compound; space group; system; theory; remark; result; lab value
RhCu₂Al₂; Cm; -; PBEsol; without LO-TO splitting; highest Γ-point phonon frequency 370 cm-1; -
CoAg₅; P4/mmm; -; PBEsol+SOC; -; "mean density of states in a window of roughly ±0.2 eV centred on EF 0.747 states/eV per atom; maximum site-projected spin moment 1.813 μB; largest magnitude of the atomic orbital moment μL 0.151 μB"; -
Cu2O; Pn-3m; +0.75% uniaxial strain along [111]; HSE06; -; calculated energy band gap 2.05 eV; unstrained Cu2O (cuprite, Pn-3m): band gap = 2.2 eV
PbAl2S4; I422; -; optB88-vdW; -; bulk modulus 40 GPa; -
Mg2InSc3Cu6; Immm; -; r²SCAN; -; average volume per atom 16.0 Å³/atom; -
V2Cr2Mo; Amm2; -; r2SCAN+rVV10; -; average volume per atom 12.8 Å³/atom; -
LaCO₃F; P-62m; +1.2% shear strain between [0001] and [11-20]; r²SCAN; -; "average distance from each atom to its closest neighbor 1.654 Å; shortest F–neighbor distance in the first coordination shell 2.373 Å; maximum distance from F to its first-shell neighbors 2.666 Å"; -
AgAuAl₂O₄; P-6m2; at 10 GPa; r²SCAN; -; "length of lattice vector a 2.835 Å; c-axis lattice parameter 12.11 Å; density ρ 8.330 g/cm3; average distance from each atom to its closest neighbor 1.938 Å; shortest Al–neighbor distance in the first coordination shell 1.888 Å; maximum distance from Al to its first-shell neighbors 1.892 Å"; -
Ti₂CB; P-3m1; -; r²SCAN; -; ΔHf -0.72 eV atom⁻¹; -
VGa; Cmcm; on the lattice of TaGa; HSE06; -; calculated energy band gap 0.00 eV; unstrained VGa (phase not stated): band gap = 0 eV (a metal, no gap)
MgGeN₂; I-42d; -; PBEsol; without LO-TO splitting; highest Γ-point phonon frequency 736 cm-1; -
Co₂CrTe₄; P-42m; -; rVV10; not the ground state; "density ρ 6.190 g/cm3; average distance from each atom to its closest neighbor 2.506 Å; length of lattice vector a 5.490 Å; c-axis lattice parameter 6.054 Å; average Te-site bond length (3 nearest neighbors) 2.506 Å"; -
PdPt₅Sn₂; I4/mmm; -; r²SCAN; -; calculated energy band gap 0.00 eV; -
Tl₂CuSbS₄; I-42m; -; PBEsol; doubtful: the cell is unstable against strain in DFT; "C11 36.10 GPa; C12 34.52 GPa; C13 32.58 GPa; C33 84.21 GPa; C44 -21.48 GPa"; -
Hg₂Zn₃Se₄Te; R3m; -; BEEF-vdW; -; "C44 13.20 GPa; Poisson's ratio (Voigt–Reuss–Hill average) 0.345; polycrystalline longitudinal elastic wave velocity vl 3.204 km/s; S-wave velocity of the polycrystalline material 1.558 km/s; ΘD (elastic) 170.9 K"; -
Sr₂PdAl₂Ga; P-6m2; -; HSE06; -; calculated energy band gap 0.00 eV; -
KLaSe₂; P6₃/mmc; -; r2SCAN+D3(BJ)-ATM; -; average volume per atom 32.0 Å³/atom; -
PbCdSnS₃; P3m1; +1.5% biaxial strain in the (0001) plane, other dimensions held; HISS; without LO-TO splitting; highest Γ-point phonon frequency 251 cm-1; -
HfMoS3Te; P3m1; at 1 GPa; HSE12s; -; mean density of states in a window of roughly ±0.2 eV centred on EF 0.404 states/eV per atom; -
MgHg6Te7; R3m; +1.6% uniaxial strain along [0001]; PET-MAD-S 1.6+D3(BJ) (machine-learned potential); -; softest optical mode frequency at q = 0 (negative if unstable) 12.94 cm-1; -
LaAu₅Zn; I-4m2; -; PBEsol; -; bulk modulus 128 GPa; -
TaTi₂Ru; P4/mmm; -; PBEsol; -; average volume per atom 15.5 Å³/atom; -
Fr₂TlGaCl₆; Fm-3m; -; PBEsol+SOC; without LO-TO splitting; highest Γ-point phonon frequency 277 cm-1; -
ScGa₂AlN₄; P-42m; -1.6% biaxial strain in the (100) plane; HSE06; -; calculated lowest direct band-gap energy E_dir 4.182 eV; -
Sb₄BNAs₄; I-4; -; r2SCAN+rVV10; doubtful: it includes the strain energy of another functional's geometry; ΔHf 0.25 eV atom⁻¹; -
L12 Ni₃Ge; Pm-3m; -4.5% biaxial strain in the (111) plane; LDA; doubtful: the average over energy may be far from the value at the Fermi level itself, and can even change the other way; mean density of states in a window of roughly ±0.2 eV centred on EF 0.498 states/eV per atom; -
CsRb₃AuI₂Cl; Pm; -; SevenNet-l3i5+D3(BJ) (machine-learned potential); -; "G_VRH 4.85 GPa; E_VRH 12.96 GPa; highest zone-center phonon frequency of the computed cell 111.6 cm-1; enthalpy of mixing ΔH_mix from the P2/m end members Rb₄AuI₂Cl and Cs₄AuI₂Cl 0.083 meV per atom; Poisson's ratio (Voigt–Reuss–Hill average) 0.335; polycrystalline longitudinal elastic wave velocity vl 2.203 km/s"; -
SrCa3Ag6In2; R3m; -; PBEsol; -; "mean density of states in a window of roughly ±0.4 eV centred on EF 0.495 states/eV per atom; G_VRH 23.17 GPa; E_VRH 61.51 GPa; C11 93.10 GPa; C12 42.60 GPa; C13 41.18 GPa"; -
B3 AlAs; -; +3% uniaxial strain along [110], other dimensions held; HSE06; -; calculated energy band gap 1.96 eV; unstrained AlAs (F-43m): band gap = 2.16 eV
wurtzite GaSb; P63mc; -; r²SCAN; without LO-TO splitting; highest Γ-point phonon frequency 224 cm-1; GaSb (zinc blende, F-43m): highest zone-centre phonon = 225.6 cm⁻¹ (Raman scattering)
zinc-blende MgTe; -; +1.6% biaxial strain in the (001) plane, other dimensions held; PBEsol; -; "energy relative to the unstrained structure 3.927 meV per atom; mean biaxial stress (tension positive) 1.164 GPa"; -
Cd₂MnCl₆; P-31m; -; r2SCAN+rVV10; -; "highest zone-center phonon frequency of the computed cell 235.7 cm-1; maximum site-projected spin moment 4.574 μB"; -